DFT results

[PBE0] Na2Ta4O11 in R-3c: theoretical energy band gap = 5.82 eV; vs lab value: band gap = 4.1 eV (powder, UV-vis diffuse reflectance)
[DFT-LDA] potassium lutetium tungstate in #15: theoretical E_g^dir = 3.40 eV
[RPBE] iron pyroborate in #2: formation energy from the elements = -1.59 eV atom⁻¹
[BEEF-vdW] B1 magnesium sulfide: cell volume per atom = 18.1 A^3/atom; vs lab value: volume = 17.61 Å³/atom (diffraction)
[DFT (PBEsol)] CdSiO3 in P21/c: cell volume per atom = 12.7 A^3/atom; vs lab value: volume = 12.62 Å³/atom (293 K, diffraction)
[PBE0] B3 beryllium sulfide: theoretical E_g^dir = 7.53 eV
[r2SCAN meta-GGA] cubic yttrium oxide: formation energy from the elements = -3.87 eV atom⁻¹; vs lab value: formation enthalpy = -1905.3 kJ/mol (298 K)
[r²SCAN+D3] Th3P4-type Nd3Te4 (remark: 4f moments left out): magnetization M = 0.00 Bohr magnetons per atom
[HSEsol] Na2Mg(CO3)2 in #148: formation energy from the elements = -2.01 eV atom⁻¹
[r²SCANh] MnPSe3 in R-3: lattice parameter a = 6.397 Å, unit cell dimension c = 20.998 Å; vs lab value: a = 6.38 Å
[revPBE] B1 silver bromide (remark: of the electrons alone, at long wavelengths): refractive index (RI) = 2.35, birefringence Δn = 0.000; vs lab value: refractive index = 2.253 (at 589.3 nm)
[r2SCAN meta-GGA] polydymite (trinickel tetrasulfide): lattice parameter a = 9.420 Å; vs lab value: a = 9.48 Å
[r²SCAN+D4] dolomite calcium magnesium carbonate in #148: static dielectric constant ε_0 = 7.4; vs lab value: static permittivity = 7.7 (dolomite, mineral, radio to microwave frequency)
[vdW-DF3-opt2] cerium(III) oxide in #164: cell volume per atom = 15.1 A^3/atom; vs lab value: Ce2O3 (P321): volume = 15.80 Å³/atom (diffraction)
[LC-ωPBE] niobium pentaiodide in #2, at the r2SCAN+rVV10 geometry: theoretical energy band gap = 5.57 eV; vs lab value: NbI5 (phase not stated): band gap = 1.0 eV
[HSE06 hybrid DFT] sodium metaborate in #167: theoretical E_g^dir = 5.90 eV
[DFT (PBE)] uranium diboride in #191: lattice parameter a = 3.085 Å, unit cell dimension c = 4.019 Å; vs lab value: a = 3.131, c = 3.986 Å (hexagonal, B-poor)
[B3LYP] CuSe3Br in #53: lattice parameter a = 14.656 Å, lattice parameter b = 5.327 Å, unit cell dimension c = 7.670 Å; vs lab value: a = 14.363, b = 4.488, c = 7.696 Å (diffraction, on the paper's own axes)
[optB88-vdW] fcc calcium in #225: longitudinal wave velocity v_l = 4.00 km/s, speed of sound (shear) = 2.04 km/s, Debye temperature (Θ_D) = 195 K; vs lab value: longitudinal speed of sound = 4180 m/s (fcc (A1), 348 K), transverse speed of sound = 2.49 km/s, Debye temperature = 230 K (fcc)
[MACE-MPA-0 (a learned potential that was trained on PBE), at its own relaxed structure and not DFT's] L21 Cu2MnAl: cell volume per atom = 13.1 A^3/atom; vs lab value: volume = 13.17 Å³/atom (diffraction)
[HSE06+D3] (NH4)6Sb4(SO4)3F12 in P3: formation energy from the elements = -1.31 eV atom⁻¹
[BLYP] eskolaite (chromia): bulk modulus K = 196 GPa; vs lab value: bulk modulus = 232.5 GPa
[DFT (PBE)] perovskite rubidium cobalt fluoride: formation energy from the elements = -2.17 eV atom⁻¹
[HSE06+D3] TlAsS2 in #14: cell volume per atom = 24.7 A^3/atom; vs lab value: volume = 25.86 Å³/atom (diffraction)